DFT results

hcp Zr, uniaxial strain ε = +1% along [0001] by DFT (PBE) -> N(E) within ~0.2 eV of EF 1.048 states/eV per atom, Fermi velocity averaged over the Fermi surface 2.835 10⁵ m/s, strain energy 0.712 meV/atom, uniaxial normal stress (compression negative) 1.142 GPa
hexagonal TiMoSe4 (titanium molybdenum selenide) in P-6m2, uniaxial strain ε = +0.75% along [0001] by PBE+D3(BJ) -> volume per atom 20.4 Å³/atom
orthorhombic PtPdSi2 (platinum palladium silicide) in Pmc21 by PET-MAD-S 1.6 (machine-learned potential) -> energy relative to the P21/m ordering 9.397 meV/atom
purple plague (AuAl2), uniaxial strain ε = -1.5% along [001] by DFT (PBEsol) -> volume per atom 17.9 Å³/atom; vs measured: unstrained AuAl2 (Fm-3m): volume = 18.00 Å³/atom (diffraction)
cubic perovskite SrSnO3, uniaxial strain ε = -2% along [001] by DFT (PBEsol) -> average high-frequency dielectric constant 4.441, n∞ (orientational average) 2.107
rhombohedral Cd-Al compound CdAl in R-3m by rSCAN -> N(E) within ~0.2 eV of EF 0.333 states/eV per atom
tetragonal PdNi2Si3 (palladium nickel silicide) in P4mm by MACE-MPA-0 (machine-learned potential) -> E_f -0.43 eV atom⁻¹
NbTiS4 (niobium titanium sulfide), isolated sheet, same cell size and shape as NbWS4 by DFT (PBE) -> N(E) within ~0.2 eV of EF 0.490 states/eV per atom, spin polarisation in the vicinity of the Fermi level 41.30 %, maximum site-projected spin moment 0.298 Bohr magnetons
tetragonal Cu2CN2 in I4/mmm, biaxial ε∥ = -2.25%, (100) plane by r2SCAN meta-GGA -> volume per atom 12.0 Å³/atom
orthorhombic WSnS2Te2 in Imm2 by DFT (PBE) -> N(E) within ~0.4 eV of EF 0.441 states/eV per atom
LiNbO3-type LiTaO3, uniaxial strain ε = +1% along [11-20] by DFT (PBE) (remark: doubtful) -> electron band mass 0.97 m_0
tetragonal LiPbN (lithium lead nitride) in P42/mmc by r2SCAN meta-GGA -> E_f 0.19 eV atom⁻¹
ScTeCl, isolated sheet by DFT (PBEsol) -> electron affinity χ 4.98 eV
SrMgF4 in P4/mmm by PET-MAD-S 1.6 (machine-learned potential) -> volume per atom 13.0 Å³/atom; vs measured: SrMgF4 (P21): volume = 13.31 Å³/atom (298 K, diffraction)
monoclinic Ca2ZnGe3H2 in Pm, biaxial ε∥ = +0.8%, (100) plane by DFT (PBE) -> N(E) within ~0.2 eV of EF 0.035 states/eV per atom, strain energy 0.839 meV/atom, average in-plane stress (tensile positive) 1.130 GPa
monoclinic Al3GaO6 (aluminum gallium oxide) in Cm, -4.5% (010) biaxial strain, out-of-plane dimension fixed by DFT (PBEsol) -> strain energy 61.56 meV/atom, average in-plane stress (tensile positive) -24.48 GPa
rutile RuO2, P = 3 GPa by PET-OMat-S (machine-learned potential) -> volume per atom 10.5 Å³/atom; vs measured: RuO2 (P42/mnm) at ambient pressure: volume = 10.45 Å³/atom (diffraction)
trigonal Ti3Mo3C2P4 in P-3m1 by DFT (PBEsol) -> wavenumber of the lowest-lying optical phonon at the Brillouin zone centre (negative if imaginary) 78.34 cm⁻¹
CsTlNb2O7 in P4/mmm by optB88-vdW -> N(E) within ~0.4 eV of EF 0.281 states/eV per atom
rhombohedral In4NAs3 in R3m, biaxial ε∥ = -2.4%, (10-10) plane by DFT-LDA -> N(E) within ~0.2 eV of EF 0.085 states/eV per atom, strain energy 9.490 meV/atom, average in-plane stress (tensile positive) -2.651 GPa
kesterite Cu2HgSnSe4, biaxial ε∥ = +2%, (001) plane by DFT (PBE) -> (001) out-of-plane strain -2.595 %
monoclinic HfZr7N8 (hafnium zirconium nitride) in C2/m, biaxial ε∥ = -1.5%, (001) plane by MACE-MPA-0 (machine-learned potential) -> strain energy 6.976 meV/atom, average in-plane stress (tensile positive) -6.220 GPa
orthorhombic Y-Mn-Co compound YMnCo in Imma by vdW-DF-C09 -> magnetic moment per atom 0.79 Bohr magnetons per atom
rhombohedral Sb2Se2Te in R-3m, biaxial ε∥ = +1%, (0001) plane by PBE0@PBE -> calculated band gap 0.84 eV